{"compound": "trigonal Al5InP2As4", "space_group": "P3m1", "method": "MS1", "volume [Å³ per atom]": 23.2}
{"compound": "hexagonal Na3Ca3Sb2Bi", "space_group": "P-62m", "method": "PET-OMat-S (machine-learned potential)", "volume [Å³ per atom]": 29.8}
{"compound": "tetragonal GaHg2NaS4", "space_group": "I-42m", "method": "revTPSS", "hole mass (harmonic mean over directions) [m_e]": 0.364}
{"compound": "trigonal Ga2ScLuO6", "space_group": "P-3", "method": "HSE", "calculated smallest direct gap [eV]": 4.534}
{"compound": "rhombohedral HgSbP", "space_group": "R3m", "system": "on the lattice of HgAsP", "method": "GGA-PBEsol", "density of states within about 0.2 eV of the Fermi level [states/eV per atom]": 0.330, "mean Fermi velocity [10⁵ m/s]": 4.757}
{"compound": "tetragonal Ga2NbV2", "space_group": "P4/mbm", "system": "-2.4% uniaxial strain along [110]", "method": "r²SCAN+SOC", "density of states within about 0.2 eV of the Fermi level [states/eV per atom]": 0.470}
{"compound": "monoclinic Bi4Sc2O9", "space_group": "C2/m", "method": "EV93", "hole mass (harmonic mean over directions) [m_e]": 0.901}
{"compound": "monoclinic ordered Ga0.4Al0.6As0.2Sb0.8", "space_group": "Cm", "system": "-2% uniaxial strain along [010]", "method": "HSE", "longest distance from Sb to its first shell of neighbours [Å]": 2.675, "mean transverse strain [%]": 0.462}
{"compound": "PbSnO3", "space_group": "R-3", "system": "at 10 GPa", "experiment": "PbSnO3 (Fd-3m) at ambient pressure: band gap = 2.8 eV (powder, UV-vis diffuse reflectance)", "method": "LDA", "calculated band gap [eV]": 2.36}
{"compound": "monoclinic Te2I", "space_group": "C2/m", "method": "r²SCAN+D3(BJ)", "hole mass (harmonic mean over directions) [m_e]": 0.350, "shear modulus (Hill average) [GPa]": 8.01, "Young's modulus (Hill average) [GPa]": 20.87, "Poisson's ratio (Hill average)": 0.303}
{"compound": "HfTi3N2", "space_group": "P4mm", "system": "+2.25% uniaxial strain along [001], other dimensions held", "method": "r²SCAN+SOC", "density of states within about 0.2 eV of the Fermi level [states/eV per atom]": 0.459, "energy relative to the unstrained cell [meV/atom]": 5.770, "uniaxial stress, positive in tension [GPa]": 6.040}
{"compound": "CdZn2STe2", "space_group": "C222", "method": "r²SCAN", "volume [Å³ per atom]": 24.7}
{"compound": "tetragonal Zn3Pt12Cr", "space_group": "P4/mmm", "system": "-1.5% biaxial strain in the (001) plane", "method": "WC", "magnetic moment [μB per atom]": 0.15}
{"compound": "orthorhombic C26H18N4Ni", "space_group": "Cmc21", "system": "at 2 GPa", "method": "HSE", "calculated smallest direct gap [eV]": 2.105}
{"compound": "PdPt3In4", "space_group": "Im-3m", "system": "+1.5% uniaxial strain along [110]", "method": "r²SCAN", "density [g/cm³]": 13.53, "mean distance to the nearest neighbour [Å]": 2.835, "shortest distance from In to its first shell of neighbours [Å]": 2.835, "longest distance from In to its first shell of neighbours [Å]": 2.849, "mean transverse strain [%]": -0.635}
{"compound": "epsilon-FeSi", "system": "+3% uniaxial strain along [110]", "experiment": "unstrained FeSi (P213): density = 6.1 g/cm³ (300 K)", "method": "HSE", "density [g/cm³]": 6.505, "mean distance to the nearest neighbour [Å]": 2.251, "shortest distance from Fe to its first shell of neighbours [Å]": 2.233, "longest distance from Fe to its first shell of neighbours [Å]": 2.744, "mean transverse strain [%]": -0.581}